First-principles data

[DFT-PBE] HfTiNi2Sn2 (Pmn2_1, #31), +3% isotropic strain within the (100) plane: unit-cell parameter a = 4.182 Å, cell length b = 8.789 Å, unit-cell parameter c = 6.230 Å, crystal density = 8.429 g/cc, avg. NN distance rNN = 2.611 Å, minimum first-shell coordination distance d_min of Hf = 2.619 Å
[DFT-PBE] orthorhombic strontium stannate (Pnma, #62), under uniaxial strain of +2% in the [010] direction: unit-cell parameter a = 5.785 Å, cell length b = 8.344 Å, unit-cell parameter c = 5.740 Å, crystal density = 6.096 g/cc, avg. NN distance rNN = 2.183 Å, minimum first-shell coordination distance d_min of Sr = 2.528 Å; vs experiment: SrSnO3 (perovskite, Pnma): a = 4.033 Å (on the paper's own axes); unstrained SrSnO3 (orthorhombic, Pnma): density 6.56 g/cm³ (powder, X-ray density)
[DFT-PBEsol] InGaSeTe (Ima2, #46), +2% isotropic strain within the (001) plane: unit-cell parameter a = 6.581 Å, cell length b = 8.299 Å, unit-cell parameter c = 7.996 Å, crystal density = 5.949 g/cc, avg. NN distance rNN = 2.714 Å, minimum first-shell coordination distance d_min of Ga = 2.453 Å
[DFT-PBE] tetratin triphosphide (R-3m, #166), under uniaxial strain of +0.75% in the [11-20] direction: unit-cell parameter a = 4.012 Å, unit-cell parameter c = 35.94 Å, crystal density = 5.618 g/cc, avg. NN distance rNN = 2.734 Å, minimum first-shell coordination distance d_min of Sn = 2.687 Å, distance from tin to the furthest atom in its first coordination sphere = 2.981 Å; vs experiment: unstrained Sn4P3 (As3Sn4 type, R-3m): density 5.87 g/cm³ (X-ray diffraction); unstrained Sn4P3 (Bi3Se4 type, R-3m): a = 3.967, c = 35.3 Å (XRD)
[DFT-PBE] Fe2PBi (P-6m2, #187), 5 GPa (remark: doubtful): unit-cell parameter a = 3.258 Å, unit-cell parameter c = 6.558 Å, crystal density = 9.685 g/cc, minimum first-shell coordination distance d_min of Bi = 2.758 Å, distance from bismuth to the furthest atom in its first coordination sphere = 2.758 Å, (V − V0)/V0 = -4.384 %
[DFT-PBEsol] MnPt2Ni9 (P-3m1): unit-cell parameter a = 5.053 Å, unit-cell parameter c = 6.195 Å, crystal density = 11.80 g/cc, avg. NN distance rNN = 2.507 Å
[DFT-PBEsol] Zr4HfO10 (R-3m, #166): unit-cell parameter a = 3.578 Å, unit-cell parameter c = 43.82 Å, crystal density = 7.212 g/cc, avg. NN distance rNN = 2.188 Å, minimum first-shell coordination distance d_min of Hf = 2.178 Å, distance from hafnium to the furthest atom in its first coordination sphere = 2.187 Å
[DFT-PBEsol] niobium phosphide (I4_1md, #109), 2 GPa: unit-cell parameter a = 3.310 Å, unit-cell parameter c = 11.24 Å, crystal density = 6.682 g/cc, avg. NN distance rNN = 2.510 Å, minimum first-shell coordination distance d_min of P = 2.510 Å, distance from phosphorus to the furthest atom in its first coordination sphere = 2.516 Å; vs experiment: NbP (tetragonal, I41md) at ambient pressure: density 6.5 g/cm³ (298 K); NbP (β, I41md) at ambient pressure: a = 3.34, c = 11.408 Å
[DFT-PBE] LiVAsO5 (Pnma, #62), under uniaxial strain of +0.75% in the [100] direction: unit-cell parameter a = 7.746 Å, cell length b = 6.521 Å, unit-cell parameter c = 7.543 Å, crystal density = 3.710 g/cc, avg. NN distance rNN = 1.742 Å, minimum first-shell coordination distance d_min of Li = 2.047 Å; vs experiment: LiVAsO5 (Pnma): a = 7.592, b = 6.471, c = 7.422 Å (diffraction, on the paper's own axes)
[DFT-r2SCAN] B1 lead selenide: unit-cell parameter a = 6.170 Å, crystal density = 8.092 g/cc, avg. NN distance rNN = 3.085 Å, minimum first-shell coordination distance d_min of Pb = 3.085 Å, distance from lead to the furthest atom in its first coordination sphere = 3.085 Å; vs experiment: a = 6.147 Å (300 K), density 8.1 g/cm³ (clausthalite, cubic, single crystal)
[PBE+D3(BJ)] tungsten disulfide (P6_3/mmc, #194), +0.5% isotropic strain within the (0001) plane: unit-cell parameter a = 3.169 Å, unit-cell parameter c = 12.11 Å, crystal density = 7.816 g/cc, avg. NN distance rNN = 2.411 Å, minimum first-shell coordination distance d_min of W = 2.411 Å, distance from tungsten to the furthest atom in its first coordination sphere = 2.411 Å; vs experiment: unstrained WS2 (2H, P63/mmc): a = 3.153, c = 12.323 Å; unstrained WS2 (hexagonal, P63/mmc): density 7.5 g/cm³ (298 K)
[PBE+D3(BJ)] NbWS3Se (P3m1), +1.2% biaxial strain in the (0001) plane: unit-cell parameter a = 3.296 Å, unit-cell parameter c = 12.07 Å, crystal density = 6.609 g/cc, avg. NN distance rNN = 2.464 Å, minimum first-shell coordination distance d_min of Se = 2.547 Å, distance from selenium to the furthest atom in its first coordination sphere = 2.547 Å
[PBE+U] monoclinic sodium hexafluorochromate(III): unit-cell parameter a = 5.567 Å, cell length b = 5.800 Å, unit-cell parameter c = 9.761 Å, lattice angle β of the conventional cell = 124.3 deg; vs experiment: a = 5.46, b = 5.68 Å (X-ray diffraction, on the paper's own axes)
[DFT-PBEsol] PbSiBi2 (P3m1, #156): unit-cell parameter a = 4.732 Å, unit-cell parameter c = 6.829 Å, crystal density = 8.189 g/cc, avg. NN distance rNN = 2.960 Å
[DFT (LDA)] TaNbP2 (Imm2, #44), -0.5% isotropic strain within the (010) plane: unit-cell parameter a = 3.278 Å, cell length b = 3.321 Å, unit-cell parameter c = 11.19 Å, crystal density = 9.153 g/cc, avg. NN distance rNN = 2.499 Å, minimum first-shell coordination distance d_min of Nb = 2.496 Å
[DFT-PBEsol] TaVS5 (I4mm), at 1 GPa: unit-cell parameter a = 6.247 Å, unit-cell parameter c = 10.94 Å, crystal density = 3.052 g/cc, avg. NN distance rNN = 2.202 Å, minimum first-shell coordination distance d_min of Ta = 2.235 Å, distance from tantalum to the furthest atom in its first coordination sphere = 2.329 Å